Sr4Bi3 (I-43d)
functional: PBE
lattice parameter a: 10.22 angstrom
expt.: a = 10.101 Å (single crystal, single-crystal X-ray diffraction)

Ge2PbC3, sheet, biaxial strain ε∥ = +1.2%
functional: PBEsol
lattice parameter a: 3.006 angstrom
separation of the outermost nuclei along the surface normal: 7.586 angstrom

InAl2N3 (P3m1), mercury-for-indium substitution (site 1 of 2), 1 in every 8 substituted
functional: r²SCAN
lattice parameter a: 3.227 angstrom
lattice parameter c: 16.06 angstrom
mean distance between the dopant and its 4 nearest neighbours: 2.216 angstrom
relative change in volume per atom: 0.108 %

Al3As2Sb (I-4m2), germanium-for-antimony substitution, 1 in every 5 substituted
functional: PBE
lattice parameter a: 4.122 angstrom
lattice parameter c: 17.85 angstrom
mean distance between the dopant and its 4 nearest neighbours: 2.486 angstrom
relative change in volume per atom: -1.372 %

In4Ga2P3Sb3 (Pmm2)
functional: PBEsol
lattice parameter a: 4.258 angstrom
b-axis lattice constant: 4.302 angstrom
lattice parameter c: 18.23 angstrom

TiAg (P4/nmm)
functional: LDA
lattice parameter a: 2.841 angstrom
lattice parameter c: 7.937 angstrom
volumetric mass density: 8.072 g/cm3
avg. NN distance rNN: 2.790 angstrom
minimum atomic pair distance r_min: 2.739 angstrom
expt.: a = 4.11 Å (tP4)

Ni2GeSi (Pmc21), cobalt-for-silicon substitution, 25% Co doping
functional: PBE
lattice parameter a: 3.267 angstrom
b-axis lattice constant: 5.873 angstrom
lattice parameter c: 5.394 angstrom
mean distance between the dopant and its 8 nearest neighbours: 2.560 angstrom
relative change in volume per atom: -0.293 %

TiTaC (Imma)
functional: PBEsol
lattice parameter a: 6.124 angstrom
b-axis lattice constant: 6.165 angstrom
lattice parameter c: 8.386 angstrom